Within DFT-r2SCAN, hcp Al [P63/mmc] is found to have a density of states within about 0.4 eV of the Fermi energy of 0.395 states/eV per atom.
Within DFT-r2SCAN, CdBiS2I [C2/m] is found to have a wavenumber of the lowest-lying optical phonon at the Brillouin zone centre (negative if imaginary) of 25.35 cm^-1.
Cu4MnSe4 [I-42m] was studied in N12, where its formation energy from the elements equals -0.19 eV/atom.
RuPtCuAl3 [I4/mmm] was studied in PET-MAD-S 1.6 (machine-learned potential), where its incompressibility equals 164 GPa.
BaGe2O3 [Imma] was studied in DFT-r2SCAN, where its electron band mass equals 0.40 mₑ.
Within GW (G0W0 from HSE06), Mg3ZnO4 [Cmmm] (biaxial ε∥ = +2%, (001) plane) is found to have a computed minimum direct energy gap of 6.232 eV.
zinc-blende cadmium(II) selenide (+3% [110] uniaxial strain, lateral dimensions fixed) was studied in PBE0, where its wavenumber of the lowest-lying optical phonon at the Brillouin zone centre (negative if imaginary) equals 152.1 cm^-1.
gallium orthoniobate [Cmcm] was studied in r2SCAN+D3(BJ), where its εs equals 9.9.
spinel cadmium indium oxide ((110) biaxial strain, ε∥ = +2%, ε⊥ = 0) was studied in DFT-HSE06, where its computed minimum direct energy gap equals 2.399 eV.
Li2BaMg2Ga2 [R-3m] was studied in DFT-HSE06, where its wavenumber of the lowest-lying optical phonon at the Brillouin zone centre (negative if imaginary) equals 64.16 cm^-1.
Within DFT-r2SCAN, BaSr2ZrAl2O9 [P-3m1] (+1% biaxial strain in the (0001) plane, other dimensions held) is found to have a wavenumber of the lowest-lying optical phonon at the Brillouin zone centre (negative if imaginary) of 105.6 cm^-1.
CdIn2GeSb3As [Cm] was studied in PET-OMat-S+D3(BJ) (machine-learned potential), where its G_Hill equals 19.78 GPa, its Hill Young's modulus EH equals 51.82 GPa, its highest Gamma-point phonon wavenumber of the calculated cell equals 235.2 cm^-1, its energy of mixing ΔE_mix (reference states: CdIn2GeAs4 and CdIn2GeSb4, both in space group I-42m) equals 5.866 meV per atom, its νH equals 0.310 and its polycrystalline P-wave velocity equals 3.575 km s⁻¹.
Within DFT-r2SCAN, BeSnPAs [I212121] is found to have a hole effective mass (harmonic mean over directions) of 0.204 mₑ, a G_Hill of 50.54 GPa, a Hill Young's modulus EH of 123.4 GPa, a νH of 0.221 and a polycrystalline P-wave velocity of 5.533 km s⁻¹.
Y4AsTe3 [Cmmm] was studied in DFT-PBEsol, where its volume equals 27.1 Å^3/atom.
TlMgGaCl6 [P312] (using the TlMgInCl6 cell parameters) was studied in DFT-r2SCAN, where its computed minimum direct energy gap equals 3.781 eV.
Cs2PtF4Cl2 [I4/mmm] (+2% uniaxial strain along [001], other dimensions held) was studied in DFT-r2SCAN, where its energy relative to the unstrained structure equals 0.510 meV per atom and its σ (uniaxial, tension positive) equals 0.346 GPa.
Within DFT-HSE06, AuZn [P-6m2] is found to have a density of states within about 0.2 eV of the Fermi energy of 0.336 states/eV per atom.
Within DFT-PBEsol, FeSi-type RuGe is found to have a wavenumber of the lowest-lying optical phonon at the Brillouin zone centre (negative if imaginary) of 118.1 cm^-1.
Experiment gives Sc3BPb (Pm-3m) a = 4.622 Å (diffraction). Within DFT-PBEsol, antiperovskite Sc3BPb is found to have a cell parameter a of 4.631 Å, a crystal density of 5.901 g/cm³ and a mean nearest-neighbour distance of 2.507 Å.
KLuO2 [P63/mmc] was studied in DFT-r2SCAN, where its hole effective mass (harmonic mean over directions) equals 1.292 mₑ.
Within N12, MgGeBi2 [I-42d] (remark: without LO-TO splitting) is found to have a highest phonon wavenumber at q = 0 (without LO–TO splitting) of 220 cm^-1.
Within EAM (force field), Pt3Cu [I4/mmm] is found to have a wavenumber of the lowest-lying optical phonon at the Brillouin zone centre (negative if imaginary) of 105.3 cm^-1.
Ca5TeSe4 [Immm] (at a pressure of 1 GPa) was studied in DFT-r2SCAN, where its volume equals 26.9 Å^3/atom.
Within vdW-DF3-opt1, Pb2SnBr6 [R-3m] is found to have a volume of 33.9 Å^3/atom.